First-principles data

monoclinic CaZnBr4 (C2/m); PET-OMAD-S+D3(BJ) (machine-learned potential); volume per atom: 26 Å³/atom
tetragonal Ca2Au2Pb (P4/mbm), cadmium on the lead site (Cd_{Pb}), 1 out of 6; LDA; mean density of states in a window of roughly ±0.4 eV centred on E_F: 0.437 states/eV per atom
tetragonal CoNiSi4 (P4/mmm), neutral cobalt monovacancy (V_{Co}), pure-element reservoirs, 24-atom supercell; r2SCAN; E_f: 3.2 eV
monoclinic Nb4FeSe8 (C2/m); PBE (remark: doubtful: it includes the strain energy of another functional's geometry); formation energy per atom: -0.7 eV/atom
AlSb; PBE (remark: doubtful); average high-frequency dielectric constant: 12.15; vs expt.: electronic permittivity = 10.24 (cubic)
monoclinic Cd3TeSSe (Cm); SevenNet-l3i5 (machine-learned potential); transverse wave speed c_T in a polycrystalline solid: 1.582 km/s; θ_D from elastic constants: 169.6 K
rhombohedral In2S3 (R-3m), freestanding sheet, 3 ML; LDA; electron affinity χ: 6.2 eV
orthorhombic Sb2Se3 (Pnma), freestanding sheet, 1L; LDA; reciprocal of the direction-averaged inverse hole effective mass: 0.601 m0
AlB2-type ZrB2 (P6/mmm), chlorine on the boron site (Cl_{B}), 1 out of 16; PBE; energy of substitution: 7.2 eV
NiB, (001)-oriented film, t ≈ 9 Å, outermost B atoms replaced with C; PBE; mean density of states in a window of roughly ±0.2 eV centred on E_F: 0.544 states/eV per atom
TiFe (Pm-3m), (110) surface, 8.2 Å film; r²SCAN+rVV10; work function Φ: 4.7 eV
WReMoS6, freestanding sheet; PBE (remark: doubtful: the cell and its end members may not have kept one structure); E_mix (reference: WMo2S6 and WRe2S6 sheets of the same type): 2.810 meV/atom
monoclinic Ge2SSe (010) surface (Cm), t_film = 3.8 Å; RPBE; electron affinity χ: 3.8 eV
rhombohedral BiP (11-20) surface (R3m), t_film = 8.1 Å; SCAN; work function Φ: 4.1 eV
orthorhombic MnFe2 (Fmmm); PBEsol; computed band gap: 0.0 eV
pyrite-type CdS2 (001) surface, t_film = 15.7 Å; PBEsol; ionization potential: 4.9 eV
CsO2 (I4/mmm), neutral Cs vacancy, under -2% of biaxial strain in the (001) plane, 24-atom cell; LDA; mean density of states in a window of roughly ±0.4 eV centred on E_F: 1.505 states/eV per atom
monoclinic Nb2Se3 (010) surface (P2_1/m), t_film = 3.4 Å; PBE; work function Φ: 4.6 eV
4H-SnS2 (P63mc), sheet, 2 layers; HSE06; computed band gap: 2.3 eV; vs expt.: bulk SnS2 (4-layer polytype, P63mc): band gap = 2.22 eV (optical absorption)
tetragonal IrCoSi4 (101) surface (P4/mmm), t_film = 12.8 Å; PBE; work function Φ: 5.0 eV
trigonal Zn4S3Se (11-20) surface (P3m1), t_film = 5.7 Å; r2SCAN; ionization potential: 6.4 eV
cubic PdSb2 (Pa-3); vdW-DF-C09 (remark: doubtful: it includes the strain energy of another functional's geometry); formation energy per atom: -0.3 eV/atom
MnZnSe2 (P3m1); PBE; net magnetization: 1.2 μB/atom
monoclinic In6As5Sb (Pm), neutral indium monovacancy (V_{In}) (site 5 of 6), 24 atoms/cell; r2SCAN; average outward relaxation of the first-neighbor shell around the defect: -0.192 angstrom; largest displacement of a host atom: 0.255 angstrom